With SevenNet-0+D3(BJ) (machine-learned potential), we obtain for monoclinic ordered MoSSe0.5Te0.5 [Pm, monoclinic] (remark: without LO-TO splitting) an ω_max(Γ) of 400 cm^-1.
With rigid-ion Morse (force field), we obtain for monoclinic Mg1 O3 Si1 [C2/m, monoclinic] (remark: without LO-TO splitting) an ω_max(Γ) of 983 cm^-1. As measured, Mg1 O3 Si1 (R-3) has a highest zone-centre phonon of 802 cm⁻¹ (powder, 293 K, Raman spectroscopy).
Calculations on InGa4As3Sb2 [Imm2] with PET-OMat-S (machine-learned potential) (remark: without LO-TO splitting) yield an ω_max(Γ) of 240 cm^-1.
Calculations on monoclinic Ga1 In5 Se6 [Cm, monoclinic] with PET-MAD-S 1.6+D3(BJ) (machine-learned potential) (remark: without LO-TO splitting) yield an ω_max(Γ) of 260 cm^-1.
Calculations on ScBiSb2Te6 [Cm] with PET-OMAD-S+D3(BJ) (machine-learned potential) (remark: without LO-TO splitting) yield an ω_max(Γ) of 224 cm^-1.
With PET-OMAD-S (machine-learned potential), we obtain for hexagonal Si2 Ti1 W1 [P-6m2, hexagonal] (remark: without LO-TO splitting) an ω_max(Γ) of 431 cm^-1.
With PBEsol, we obtain for Ti2TaMo3 [Cmmm] (remark: without LO-TO splitting) an ω_max(Γ) of 245 cm^-1.
Calculations on orthorhombic C1 Ge1 Si4 [Imm2, orthorhombic] with PET-OMat-S (machine-learned potential) (remark: without LO-TO splitting) yield an ω_max(Γ) of 573 cm^-1.